First-principles data

Task: estimate the MS0 result for BrClH4O2Sr [Cm] (remark: doubtful: the cell and its end members may not have kept one structure).
Answer: energy of mixing from SrH4O2Br2 and SrH4O2Cl2 in the C2/m structure 0.564 meV/atom

Q: What does LDA give for H6K2MgZn [Fm-3m]?
A: The volume is 11.4 Å³/atom.

Q: What does HSE06 give for CdMg2Se4Zn [R3m]?
A: The lowest optical phonon at the zone centre (negative if imaginary) is 32.33 cm⁻¹.

Task: estimate the SCAN result for TiPS [P4/nmm] (remark: doubtful: it includes the strain energy of another functional's geometry).
Answer: formation energy -1.11 eV/atom

Task: estimate the PBEsol result for AsCsZn [P63/mmc].
Answer: bulk modulus 34 GPa

Q: What does PBEsol give for zirconium diselenide [Pnma]?
A: The density is 6.862 g/cm³, the mean distance to the nearest neighbour is 2.762 Å, the lattice constant a is 7.269 Å, the lattice constant b is 3.834 Å, the lattice constant c is 8.655 Å and the mean distance from the Zr site to its 9 nearest neighbours is 2.865 Å.
As measured, ZrSe2 (P-3m1) has a density of 5.47 g/cm³.

Q: What does r²SCAN give for AlNi7 [I4/mmm] (+1.5% biaxial strain in the (100) plane, other dimensions held)?
A: The mean distance to the nearest neighbour is 2.470 Å, the shortest distance from Ni to its first shell of neighbours is 2.456 Å and the longest distance from Ni to its first shell of neighbours is 2.541 Å.

Q: What does PBEsol give for Na2ThP2 [P-3m1] (+4.5% uniaxial strain along [0001], other dimensions held) (remark: without LO-TO splitting)?
A: The highest zone-center phonon frequency is 255 cm-1.

Q: What does HSE06 give for H2HfSe [R3m]?
A: The mean electron effective mass is 0.30 m_e.

Task: estimate the AM05 result for FeGeRuZr [F-43m] (remark: without LO-TO splitting).
Answer: highest zone-center phonon frequency 241 cm-1

Q: What does PBEsol give for AsBSi2 [I-42d]?
A: The shear modulus (Hill average) is 83.81 GPa, the Young's modulus (Hill average) is 201.1 GPa, the elastic constant C11 is 197.8 GPa, the elastic constant C12 is 68.11 GPa, the elastic constant C13 is 69.99 GPa and the elastic constant C33 is 191.7 GPa.

Task: estimate the HISS+SOC result for chalcopyrite ZnGeP2 [I-42d] (+3.38% shear strain between [100] and [001]).
Answer: computed band gap 1.98 eV
Experiment gives unstrained ZnGeP2 (chalcopyrite, I-42d) a band gap of 2.2 eV (0 K, direct).

Task: estimate the r²SCAN result for MoV5 [P-3m1] (+1.2% biaxial strain in the (0001) plane).
Answer: lowest optical phonon at the zone centre (negative if imaginary) 174.3 cm⁻¹

Q: What does HSE06 give for GaN4Sc2Y [Pmm2]?
A: The formation energy is -1.33 eV/atom.

Task: estimate the PBEsol result for Sr2AlNbO6 [Fm-3m].
Answer: lowest optical phonon at the zone centre (negative if imaginary) -52.06 cm⁻¹

Q: What does HSE06 give for Na3TeO4Cl [P-43m]?
A: The density is 3.018 g/cm³, the mean distance to the nearest neighbour is 2.179 Å, the lattice constant a is 5.461 Å and the mean distance from the Na site to its 6 nearest neighbours is 2.643 Å.

Task: estimate the PET-OMAD-S (machine-learned potential) result for MgPb3S6Sn2 [P3m1].
Answer: shear modulus (Hill average) 28.08 GPa, Young's modulus (Hill average) 72.57 GPa, elastic constant C11 87.48 GPa, elastic constant C12 34.78 GPa, elastic constant C13 47.90 GPa and elastic constant C33 90.05 GPa

Q: What does SevenNet-l3i5 (machine-learned potential) give for zinc silicon nitride [I-42d]?
A: The elastic constant C44 is 159.8 GPa, the Poisson's ratio (Hill average) is 0.281, the longitudinal speed of sound in a polycrystal is 8.591 km/s, the transverse speed of sound in a polycrystal is 4.742 km/s and the elastic Debye temperature is 718.2 K.

Task: estimate the DD-r2SCANH result for beta-barium hexafluorozirconate.
Answer: computed smallest direct gap 11.99 eV

Q: What does r²SCAN give for NbS4Y [I41/a]?
A: The density is 3.740 g/cm³, the mean distance to the nearest neighbour is 2.387 Å, the lattice constant a is 6.291 Å, the lattice constant c is 13.91 Å and the mean distance from the S site to its first shell of neighbours is 2.298 Å.

Q: What does r²SCAN give for AsCuZn2 [Fm-3m]?
A: The volume is 15.3 Å³/atom.

Q: What does HSE06 give for Ba5Bi2OTe [P4/mmm]?
A: The lowest optical phonon at the zone centre (negative if imaginary) is -46.48 cm⁻¹.

Q: What does r²SCAN give for TiW2NbSi4 [Pmm2]?
A: The volume is 14.9 Å³/atom.

Task: estimate the PBEsol result for Be2Cd3STe4 [Imm2] (at 6 GPa).
Answer: volume 24.1 Å³/atom

Task: estimate the r²SCAN result for Ac4SSe3Te2 [Cm] (remark: doubtful).
Answer: mean electron effective mass 0.45 m_e

Task: estimate the DSH result for LuFCl2 [C2/c] (at 8 GPa).
Answer: computed smallest direct gap 7.889 eV

Q: What does r2SCAN+D3(BJ) give for 2H-tin disulfide [P-3m1] (+2.4% shear strain between [0001] and [11-20])?
A: The energy relative to the unstrained cell is 0.400 meV/atom and the shear stress is 0.228 GPa.

Q: What does MACE-MPA-0 (machine-learned potential) give for CaSr2Te3 [P-3m1]?
A: The formation energy is -1.74 eV/atom.

Q: What does r2SCAN+SOC give for AuCu4In [P3m1]?
A: The volume is 14.6 Å³/atom.

Q: What does MACE-MPA-0 (machine-learned potential) give for Re2S2SeTe [Imm2]?
A: The shear modulus (Hill average) is 41.64 GPa, the Young's modulus (Hill average) is 107.2 GPa, the highest zone-centre vibration of the computed cell is 434.6 cm⁻¹, the energy of mixing from ReSTe and ReSSe in the F-43m structure is 5.563 meV/atom, the Poisson's ratio (Hill average) is 0.288 and the longitudinal speed of sound in a polycrystal is 4.021 km/s.

Q: What does revTPSS give for RbCrS2 [R3m] (+2% biaxial strain in the (10-10) plane, other dimensions held)?
A: The largest spin moment on one atom is 3.021 μB.

Task: estimate the r2SCAN+D3(BJ) result for 2H-tungsten diselenide [P63/mmc] (+3% uniaxial strain along [11-20]) (remark: without LO-TO splitting).
Answer: highest zone-center phonon frequency 307 cm-1
Measurements on unstrained WSe2 (P63/mmc) find a highest zone-centre phonon of 310 cm⁻¹ (resonant Raman scattering).